| Crystal | Symmetry | System | experiment | Theory | Remark | Result |
|---|---|---|---|---|---|---|
| Ti4NiAu3 | P4/mmm | - | - | r²SCAN | - | ρ 10.99 g cm⁻³; average distance from each atom to its closest neighbor 2.760 angstrom; cell parameter a 2.892 angstrom; unit cell dimension c 15.19 angstrom; ⟨d⟩ from the Ni site to its 8 NNs 2.597 angstrom |
| Rb2K2Ag2AsP | P1 | P1 order with 67% unlike pairs | - | MACE-MPA-0 (machine-learned potential) | - | formation energy -0.35 eV atom⁻¹ |
| Pb$_2$HgS$_2$Cl$_2$ | C2/m, monoclinic | - | - | SevenNet-l3i5 (machine-learned potential) | - | volume per atom 32.3 Å³ per atom |
| TaWIrPt$_5$ | Amm2, orthorhombic | - | - | r²SCAN | - | ρ 20.79 g cm⁻³; average distance from each atom to its closest neighbor 2.730 angstrom; cell parameter a 4.581 angstrom; length of lattice vector b 5.530 angstrom; unit cell dimension c 9.665 angstrom; ⟨d⟩ from the Pt site to its 12 NNs 2.791 angstrom |
| PdCd | Pm$\bar{3}$m, cubic | using the PdIn cell parameters | - | HSE06 | - | computed band gap E$_g$ 0.00 eV |
| CdPb3S2SeTe | I4mm | - | - | PET-MAD-S 1.6 (machine-learned potential) | - | formation energy -0.60 eV atom⁻¹ |
| Mo$_3$Ru$_3$Ga$_2$ | R3m, rhombohedral | +1% (0001) biaxial strain | - | optB86b-vdW | - | electronic DOS in a window of about ±0.2 eV centered on the Fermi energy 0.490 states/eV per atom |
| C13H12N2O2 | P-1 | +0.8% biaxial strain in the (001) plane | - | HSE06+D3 | - | CBM effective mass 8.01 m_e |
| SrCaPt$_6$In$_4$ | P6/mmm, hexagonal | - | - | WC | doubtful: it includes the strain energy of another functional's geometry | formation energy -0.61 eV atom⁻¹ |
| CClN | I4mm, tetragonal | at a pressure of 4 GPa | CClN (Pmmn) at ambient pressure: volume 21.63 Å³/atom (diffraction) | optB88-vdW | - | volume per atom 17.8 Å³ per atom |
| Li$_6$PO$_5$I | F$\bar{4}$3m, cubic | - | - | LDA | - | hole conductivity effective mass (directional harmonic mean) 2.538 m_e; G$_H$ 40.00 GPa; VRH-averaged elastic modulus E 100.3 GPa; c$_{11}$ 117.0 GPa; c$_{12}$ 43.52 GPa |
| CaSn$_2$S$_3$ | I4/mmm, tetragonal | - | - | HSE06 | - | volume per atom 24.3 Å³ per atom |